First-principles data

With LDA, we obtain for CuBi (space group P21/c) a formation enthalpy of 0.0 eV per atom.
Calculations on BaMn₂O₄ (space group I4₁/a, #88) with r2SCANh yield a formation enthalpy of -2.4 eV per atom.
With r2SCAN, we obtain for Y₂Pt₃Si (space group P2₁/c, #14) a formation enthalpy of -1.3 eV per atom.
With r2SCAN, we obtain for BaZr₄Si₂ (space group Aea2, #41) a formation enthalpy of -0.6 eV per atom.
With r2SCAN, we obtain for YVSi (space group P4/nmm, #129) a formation enthalpy of -0.6 eV per atom.
Calculations on Bi₂NiO₅ (space group P1̄, #2) with r2SCAN+U+rVV10 yield a formation enthalpy of -1.2 eV per atom.
With r2SCAN, we obtain for SrW₂O₇ (space group P1̄, #2) a formation enthalpy of -2.6 eV per atom.
With LDA, we obtain for CoGa₂ (space group P4/mmm, #123) a formation enthalpy of -0.3 eV per atom.
With r2SCAN, we obtain for Mn₄AlSnGe (space group P4/nmm, #129) a formation enthalpy of -0.1 eV per atom.
Calculations on LiSrLa5Mo2Tc3O18 (space group P1) with HSE06 yield a formation enthalpy of -2.6 eV per atom.
Calculations on Zr₂CuGe₂ (space group C2/m, #12) with r2SCAN yield a formation enthalpy of -0.7 eV per atom.
Calculations on Cr₃FeNiSiC (space group F4̄3m, #216) with r2SCAN yield a formation enthalpy of -0.2 eV per atom.
With r2SCAN+rVV10, we obtain for Ti₃CTe (space group Pnma, #62) a formation enthalpy of -0.8 eV per atom.
With r2SCAN, we obtain for bcc Sn (nonmagnetic calculation) a formation enthalpy of 0.2 eV per atom. As measured, Sn (grey, Fd-3m) has a formation enthalpy of -2.09 kJ/mol (298 K, relative to white Sn).
Calculations on InGe₃N₃ (space group Pm, #6) with r2SCAN yield a formation enthalpy of -0.1 eV per atom.
Calculations on Sc₂Te₃ (space group Immm, #71) with r2SCAN+rVV10 yield a formation enthalpy of -1.4 eV per atom.
With r2SCAN, we obtain for NdCoIn2 (space group Pmma) a formation enthalpy of -0.4 eV per atom.
Calculations on LaZnO₂ (space group P2₁/c, #14) with r2SCAN yield a formation enthalpy of -2.6 eV per atom.
Calculations on monazite-(Nd) (NdPO₄) with r2SCAN yield a formation enthalpy of -3.3 eV per atom. Measurements on it find a formation enthalpy of -1965 kJ/mol (monazite, powder, 298.15 K, high temperature drop solution calorimetry).
Calculations on FeSc₃O₆ (space group P6̄m2, #187) with r2SCAN+U yield a formation enthalpy of -3.2 eV per atom.
With r2SCAN+rVV10, we obtain for YRhOsS5 (space group Pca21) a formation enthalpy of -1.0 eV per atom.
Calculations on Zn₄HfN₄ (space group R3̄m, #166) with r2SCAN yield a formation enthalpy of -0.4 eV per atom.
With r2SCAN+rVV10, we obtain for Fe₅S₈ (space group P4₃32, #212) a formation enthalpy of -0.4 eV per atom.
Calculations on Ti3RuGa2Ge3 (space group P21) with r2SCAN yield a formation enthalpy of -0.4 eV per atom.